1. hexagonal ZrSSe (space group P6_3mc), P replacing S, site fraction 1/8: DFT-r2SCAN (remark: doubtful) D(E) averaged from about 0.4 eV below to about 0.4 eV above E_F 0.256 states/eV per atom
2. hexagonal MoSn2 (0001) (space group P6_222), 4.9 Å thick film: optB88-vdW (remark: doubtful: it includes the strain energy of another functional's geometry) surface energy per unit area 1.15 J m-2
3. alpha2-trititanium aluminide: DFT-PBEsol lattice parameter a 5.694 angstrom, cell parameter along the c axis 4.598 angstrom, density 4.389 g/cm3, mean nearest-neighbour distance 2.802 angstrom, smallest interatomic separation 2.799 angstrom [expt.: a = 5.765, c = 4.625 Å, density = 4.2 g/cm³]
4. SrRuO3 (space group Pnma), (100) surface, 11.0 Å film: MACE-MPA-0 (machine-learned potential) surface energy per unit area 1.12 J m-2
5. tetragonal ThRhSi3 (100) (space group I4mm), 4.2 Å thick film: DFT-r2SCAN work function Φ 4.38 eV
6. InGa4N5 (space group I-4): DFT-r2SCAN lattice parameter a 7.267 angstrom, cell parameter along the c axis 4.612 angstrom
7. trigonal Mg4S3Te (11-20) (space group P3m1), 8.3 Å thick film: DFT-PBEsol mean nearest-neighbour distance 2.432 angstrom, film thickness t from the outermost nuclear positions 7.481 angstrom, smallest interatomic separation 2.348 angstrom
8. InScN2 (space group Pna21), (010) surface, 7.0 Å film: DFT-PBEsol surface energy per unit area 1.52 J m-2
9. cubic Pd3In (111) (space group Pm-3m), 9.1 Å thick film: DFT-PBE (remark: doubtful: it includes the strain energy of another functional's geometry) surface energy per unit area 1.02 J m-2
10. tetragonal Hf2GeSiO8 (space group I-4), neutral O vacancy defect (next to 1 Si), calculated in a cell of 24 atoms: SCAN computed width of the largest electronic gap close to E_F 2.860 eV, computed gap between the highest occupied and lowest unoccupied levels 2.860 eV
11. trigonal PtCuSn2 (space group P-3m1): MACE-MPA-0 (machine-learned potential) (remark: without LO-TO splitting) highest optical phonon frequency at Γ 198 1/cm
12. tetragonal AlAs (aluminum arsenide) (space group I-4m2), neutral As vacancy defect, As-rich chemical potentials, 32 atoms per supercell, biaxial ε_∥ = +1.5% in (001): DFT (LDA) (remark: doubtful: it includes the strain energy of another functional's geometry) E_f 4.64 eV
13. rhombohedral Zn3Al2S6 (space group R3): DFT-r2SCAN lattice parameter a 6.554 angstrom, cell parameter along the c axis 18.35 angstrom
14. rhombohedral GaAl3Sb4 (space group R3m), Zn replacing Al (site 1 of 3), 16.7% Zn doping: DFT-PBEsol lattice parameter a 4.335 angstrom, cell parameter along the c axis 42.61 angstrom, average bond length at the dopant site (4 nearest neighbors) 2.630 angstrom, relative change in mean atomic volume -0.906 %
15. hexagonal WMoS4 (space group P-6m2), neutral S interstitial, pure-element reservoirs, 24-atom supercell: DFT-PBE (remark: doubtful: it includes the strain energy of another functional's geometry) E_f 3.07 eV
16. trigonal BeZn2S2Se (11-20) (space group P3m1), 3.7 Å thick film: DFT-r2SCAN VBM depth below vacuum 6.52 eV